Computed values

r2SCAN meta-GGA run on Na2CoMnO4 (space group Imma) finished: maximum on-site magnetic moment = 2.63 μ_B, μ_0M_s = 0.00 T, energetic preference for ferromagnetism over the lowest-lying alternative ordering = -65.3 meV per magnetic atom
r2SCAN+rVV10 run on V2SBrCl (space group P-3m1) finished: maximum on-site magnetic moment = 2.40 μ_B, μ_0M_s = 0.00 T, energetic preference for ferromagnetism over the lowest-lying alternative ordering = -145 meV per magnetic atom
r2SCAN meta-GGA run on zinc-blende CoO (space group F-43m) finished: maximum on-site magnetic moment = 2.28 μ_B, μ_0M_s = 0.00 T, energetic preference for ferromagnetism over the lowest-lying alternative ordering = -140 meV per magnetic atom; vs observed: CoO (NaCl type, Fm-3m): ordered moment = 3.8 μB (for Co, extrapolated to 0 K)
r2SCAN+rVV10 run on ZrVCrAl (space group F-43m) finished: maximum on-site magnetic moment = 3.30 μ_B, μ_0M_s = 0.00 T, energetic preference for ferromagnetism over the lowest-lying alternative ordering = -646 meV per magnetic atom
r2SCAN meta-GGA run on β-Fe2O(PO4) finished: maximum on-site magnetic moment = 3.72 μ_B, μ_0M_s = 0.00 T, unsigned degree of spin polarisation at EF = 0.0 %, energetic preference for ferromagnetism over the lowest-lying alternative ordering = -84 meV per magnetic atom; vs observed: Fe2O(PO4) (Pnma): ordered moment = 4.22 μB (for Fe, the larger of two iron sites, at 12.1 K)
r2SCAN meta-GGA run on Gd8Mg4Ni7 (space group Amm2) finished: maximum on-site magnetic moment = 7.15 μ_B, μ_0M_s = 0.00 T, unsigned degree of spin polarisation at EF = 0.0 %, energetic preference for ferromagnetism over the lowest-lying alternative ordering = -12 meV per magnetic atom
DFT (PBE) run on Li2Ce2Bi3 (space group R-3m) finished: maximum on-site magnetic moment = 0.71 μ_B, μ_0M_s = 0.00 T, unsigned degree of spin polarisation at EF = 0.0 %, energetic preference for ferromagnetism over the lowest-lying alternative ordering = -6 meV per magnetic atom
r2SCAN+U+rVV10 run on CuMnBr4 (space group P2/m) (remark: the magnetic order is undecided) finished: maximum on-site magnetic moment = 4.44 μ_B, μ_0M_s = 0.00 T, unsigned degree of spin polarisation at EF = 0.0 %, energetic preference for ferromagnetism over the lowest-lying alternative ordering = -2 meV per magnetic atom
r2SCAN meta-GGA run on CrVN2 (space group P6_3/mmc) finished: maximum on-site magnetic moment = 2.28 μ_B, μ_0M_s = 0.00 T, unsigned degree of spin polarisation at EF = 0.0 %, energetic preference for ferromagnetism over the lowest-lying alternative ordering = -113 meV per magnetic atom
r2SCAN meta-GGA run on LiEuTi2O6 (space group R3) finished: maximum on-site magnetic moment = 5.94 μ_B, μ_0M_s = 0.58 T, energetic preference for ferromagnetism over the lowest-lying alternative ordering = 1 meV per magnetic atom
r2SCAN+U run on MgFeSiO4 (space group Imma) finished: maximum on-site magnetic moment = 3.47 μ_B, μ_0M_s = 0.00 T, energetic preference for ferromagnetism over the lowest-lying alternative ordering = -15 meV per magnetic atom
r2SCAN meta-GGA run on Lu2MnCo3 (space group R-3m) finished: maximum on-site magnetic moment = 3.26 μ_B, μ_0M_s = 0.84 T, unsigned degree of spin polarisation at EF = 33 %, energetic preference for ferromagnetism over the lowest-lying alternative ordering = 93 meV per magnetic atom